Within r2SCAN+rVV10, tetragonal TiNbTe (titanium niobium telluride) in P4/nmm, No. 129 is found to have an energy relative to competing phases of 71 meV atom⁻¹ and an electronic DOS g(E_F) of 0.78 per eV per atom.

the (1 0 0) monoclinic RuAsSe surface in P2₁/c, No. 14 was studied in r2SCAN+rVV10, where its E_vac − E_F equals 4.99 eV.

Within r²SCAN, SnSiSe4 in I-4 is found to have an enthalpy of formation of -0.46 eV per atom.

tetragonal SrAuAl₃ intermetallic in I4mm, No. 107 (spin-orbit: if heavy) was studied in the Boltzmann equation for a metal (on r2SCAN's electron-phonon coupling, with PBEsol's spin-orbit correction), where its phonon contribution to the electrical resistivity at 300 K at the r2SCAN level, with any spin-orbit coupling (SOC) correction included equals 13.78 μΩ·cm, its ρ_ph(300 K) along the best-conducting direction (r2SCAN, SOC-corrected where applicable) equals 13.25 μΩ·cm, its resistivity along the most resistive direction divided by that along the least resistive (r²SCAN, any spin-orbit correction included) equals 1.13, its electron MFP at 300 K (r²SCAN, incl. SOC correction if any) equals 10.8 nm, its r2SCAN Drude scattering time τ of electrons at 300 K, including any SOC correction equals 12.7 fs and its r2SCAN resistivity of a square wire of width 8 nm at 300 K, including any spin-orbit correction equals 29.4 μΩ·cm.

InBi in P4/mmm was studied in GGA-PBEsol, where its mean atomic volume equals 28.6 A^3/atom. In the lab, InBi (P4/nmm) shows a volume of 29.88 Å³/atom (diffraction).

Within phonons alone in PBEsol, at 300 K, monoclinic BaCaN₄ (barium calcium nitride) in C2/m, No. 12 is found to have an electron mean free path at 300 K of 5.5 nm.

Within r²SCAN, orthorhombic Hf₄GaC₂ (hafnium gallium carbide) in Cmcm, No. 63 is found to have an energy width of the hyperbolic regime of 0.00 eV, a CIELAB chroma C*_ab of 1, a lightness in CIE L*a*b* colour space of 71, a CIELAB red–green component of 1, a CIE b* of 0.0 and a smallest eigenvalue of the plasma frequency tensor of 2.69 eV.

ScAsS3 in P21/m was studied in r2SCAN+rVV10, where its net spin moment equals 0.00 μB/atom.

Within r²SCAN, Ru2VO6 in P42/mnm is found to have a mean atomic volume of 10.2 A^3/atom.

orthorhombic La₂Rh₅PdB₄ (lanthanum rhodium palladium boride) in Pmmm, No. 47 was studied in r²SCAN, where its bulk modulus B equals 202 GPa.

Within r²SCAN, trigonal As₂Te in P3̄m1, No. 164 is found to have a spin polarization P of the electric current (P < 0 for minority spin) of 0.00 %, a smallest principal value of the plasma frequency tensor of 10.67 eV, a maximum directional plasma frequency ω_p,max of 10.77 eV, a ρλ of 6.6 10⁻¹⁶ Ω m², a minimum ρλ over the transport axes of 6.5 10⁻¹⁶ Ω m² and a resistivity–mean free path product along the least favorable axis of 6.7 10⁻¹⁶ Ω m².

Within Boltzmann equation in r2SCAN, Ta2O5 in Pmmn (temperature: 300) is found to have an average lattice thermal conductivity at 300 K from the Boltzmann transport equation with r2SCAN of 10.48 W/m·K, a smallest principal value of the lattice thermal conductivity tensor at 300 K calculated with the r²SCAN functional of 4.82 W/m·K, a ratio of the largest to the smallest principal lattice thermal conductivity at 300 K calculated with r2SCAN of 3.6, a r2SCAN average phonon linewidth-to-frequency ratio at 300 K of 2.8 % and a ratio of coherence conductivity κ_c to total lattice thermal conductivity κ_L at 300 K (BTE with the r2SCAN functional) of 4.87 %. In experiments on Ta2O5 (phase not stated), the thermal conductivity is 0.2 W/(m K) (thin film coating, photothermal displacement).

tetragonal NdZn₃Pb intermetallic in I4mm, No. 107 was studied in r²SCAN (remark: 4f moments left out), where its net spin moment equals 0.00 μB/atom.

Within r²SCAN, the (3 3 1) surface of cubic Ru₂AlGe (ruthenium aluminum germanide) in Fm3̄m, No. 225 is found to have an E_vac − E_F of 4.58 eV.

Within r2SCAN, with independent particles, Sn5Se7 in C2/m is found to have an extinction coefficient κ of the film at a wavelength of 193 nm of 1.99, a film n at 193 nm of 1.16 and a layer thickness d (OD = 3, λ = 193 nm) of 56 nm.

Within r²SCAN, monoclinic Ca₂SmTaO₆ (calcium samarium tantalum oxide) in P2₁, No. 4 (temperature: 300) is found to have a largest principal value of the r2SCAN BTE lattice thermal conductivity tensor at 300 K of 2.03 W/m·K, a mean κ_lat at 300 K with no phonon–isotope scattering (r2SCAN phonon BTE) of 1.90 W/m·K, a four-phonon scattering fraction for heat-carrying modes at 300 K from the Boltzmann transport equation with r2SCAN of 19.1 %, a thermal-conductivity-weighted median phonon mean free path at 300 K from r2SCAN BTE calculations of 24.5 nm, a phononic thermal conductivity κ_ph parallel to the crystallographic a axis at 300 K from the BTE at the r2SCAN level of 1.85 W/m·K and a phonon thermal conductivity along b at 300 K from r²SCAN Boltzmann transport calculations of 2.03 W/m·K.